Simulation summary

Q: What does MACE-MPA-0 (machine-learned potential) give for IrCo5Ni (#63)?
A: The volume is 11.5 Å³ per atom.

Q: What does r2SCAN+D3(BJ) give for SrPdCl6 (#166)?
A: The volume is 24.8 Å³ per atom.

Task: estimate the DFT (LDA) result for Pb2AlTaO6 (#123).
Answer: volume 11.8 Å³ per atom

Task: estimate the Stillinger-Weber (force field) result for Cd6S5Te (#146) (6 GPa).
Answer: volume 23.9 Å³ per atom

Task: estimate the MACE-MPA-0 (machine-learned potential) result for BeZn2Se2Te (#156).
Answer: volume 23.5 Å³ per atom

Q: What does HSE06+D3 give for C18H4F4N4S4 (#2)?
A: The volume is 12.5 Å³ per atom.
When it is measured, the volume is 12.15 Å³/atom (93 K, diffraction).

Q: What does SevenNet-l3i5 (machine-learned potential) give for Ta3TiO8 (#121)?
A: The volume is 10.6 Å³ per atom.

Task: estimate the hybrid DFT (HSE06) result for La3Cu2Cd4 (#12).
Answer: volume 25.3 Å³ per atom

Q: What does SG4 give for AlGa3Te6 (R-3)?
A: The volume is 26.0 Å³ per atom.

Q: What does hybrid DFT (HSE06) give for C40 CrSi2 (P6222)?
A: The volume is 11.4 Å³ per atom.
In the lab, it shows a volume of 12.02 Å³/atom (diffraction).

Q: What does HSEsol give for C11b Cr2Al (I4/mmm) (at 6 GPa)?
A: The volume is 11.6 Å³ per atom.

Q: What does DFT-PBEsol give for InGa4P2N2Sb (Cm) (at 5 GPa)?
A: The volume is 17.5 Å³ per atom.